DFT results

Q: What does GGA-PBE give for a (001)-oriented rutile RhO2 surface (4.6-Å-thick slab)?
A: The calculated band gap is 0.00 eV.

Task: estimate the GGA-PBE result for a (101)-oriented Fe2LaP2 surface (space group I4/mmm) (10.7-Å-thick slab) (remark: doubtful).
Answer: calculated band gap 0.00 eV
Measurements on bulk Fe2LaP2 (I4/mmm) find a band gap of 0 eV (a metal, no gap).

Task: estimate the GGA-PBEsol result for a (110)-oriented slab of Ta (around 9 angstroms thick, outermost tantalum swapped out for molybdenum).
Answer: calculated band gap 0.00 eV

Task: estimate the mBJ result for InGaSc2O6 (space group Cm).
Answer: calculated band gap 4.69 eV